First-principles data

DFT (PBEsol) predicts that Co₂Pt₅NiSi₈ (Cm, No. 8) (ε_[100] = +1%, uniaxial) has a cell parameter a of 11.86 angstrom, a unit-cell parameter b of 6.880 angstrom, a c lattice constant of 5.348 angstrom, a density of 10.48 g/cc, an average nearest-neighbor distance of 2.322 angstrom and a minimum first-shell coordination distance d_min of Ni of 2.345 angstrom.
WC predicts that an ultrathin sheet of MnBiSbTe₄ has a magnetization M of 0.71 μ_B/atom.
DFT-LDA gives Zn₃B₂Ge₃C₂ (P6̄m2, No. 187) a computed E_g of 0.00 eV.
DFT (PBE) gives LaYAlGaO6 (R3) an elastic stiffness coefficient c33 of 251.1 GPa, an elastic stiffness coefficient c44 of 72.66 GPa, a ν (Hill average) of 0.271, a polycrystalline longitudinal sound velocity of 6.622 km/s, a transverse wave speed c_T in a polycrystalline solid of 3.714 km/s and a Debye temperature from elastic wave velocities of 547.3 K.
PET-MAD-S 1.6 (machine-learned potential) predicts that CoNiSi₄ (P4/mmm, No. 123) (+1% isotropic strain within the (001) plane) has a lowest q = 0 optical phonon frequency ν_opt (minus sign if imaginary) of 191.1 cm^-1.
SCAN gives NaTl-type lithium aluminide an electronic density of states near the Fermi level (within about 0.2 eV) of 0.128 states/eV per atom.
DFT (PBEsol) gives SiGe3O8 (C2) (+2% uniaxial strain along [010], other dimensions held) a hole conductivity effective mass (directional harmonic mean) of 2.786 m0, a strain energy of 0.300 meV per atom and a uniaxial normal stress (compression negative) of 0.732 GPa.
PET-MAD-S 1.6 (machine-learned potential) predicts that CsAgF₂ (P4/mmm, No. 123) has an average volume per atom of 21.2 Å³/atom.
r2SCAN meta-GGA predicts that KScTi2O6 (P4/mmm) (remark: doubtful) has a m_e* of 0.62 m0.
r2SCAN meta-GGA predicts that GeSi₁₁ (Cm, No. 8) has an average volume per atom of 20.3 Å³/atom.
PBE0@PBE predicts that WSTe (R3m, No. 160) (shear strain of +0.75% between the [0001] and [11̄00] directions) has a computed E_g of 1.50 eV.
DFT (PBEsol) predicts that Cs2AgFeCl6 (P4/mmm) has a formation energy per atom of -1.25 eV/atom.
DFT (PBEsol) predicts that lead zirconate titanate 50/50 (Pb₂ZrTiO₆) (P4mm, No. 99) ((100)-plane biaxial strain: -3%, cell clamped out of plane) has a hole conductivity effective mass (directional harmonic mean) of 0.470 m0, a strain energy of 23.98 meV per atom and an average in-plane stress (σ_xx + σ_yy)/2 (tensile > 0) of -9.863 GPa.
SevenNet-l3i5 (machine-learned potential) gives CdMgV2O7 (C2) (remark: without LO-TO splitting) a top zone-centre optical mode of 884 cm^-1.
Experimentally, Si3N4 (β, P63/m) has a bulk modulus of 234 GPa. MACE-MPA-0 (machine-learned potential) predicts that willemite-II trisilicon tetranitride has a bulk elastic modulus of 259 GPa.
revPBE predicts that YGaAl₂N₄ (P4̄2m, No. 111) has a computed E_g (direct) of 2.382 eV.
WC gives ZrVCN (P4/mmm, No. 123) (remark: doubtful) a computed E_g of 0.00 eV.
DFT (PBEsol) gives NiAg (P6₃/mmc, No. 194) a formation energy per atom of 0.29 eV/atom.
PBE+D3(BJ) predicts that W₂Ta₂S₃Se₅ (P3m1, No. 156) has an average volume per atom of 19.7 Å³/atom.
In experiments on W (Im-3m), the volume is 15.85 Å³/atom (diffraction). RPBE gives bcc wolfram an average volume per atom of 16.3 Å³/atom.
BLYP predicts that RbLiBa2Cl6 (P4/mmm) (at 3 GPa) has a m_e* of 0.57 m0.
PET-OMAD-S (machine-learned potential) predicts that Pb3HgSnS5 (I4mm) has a formation energy per atom of -0.43 eV/atom.
DFT (PBEsol) gives half-Heusler DyPtBi (+3.6% isotropic strain within the (001) plane) a magnetization M of 1.61 μ_B/atom.
DFT (PBE) gives NiAl (R-3m) (remark: doubtful) an average electron speed at the Fermi level of 4.053 10⁵ m/s.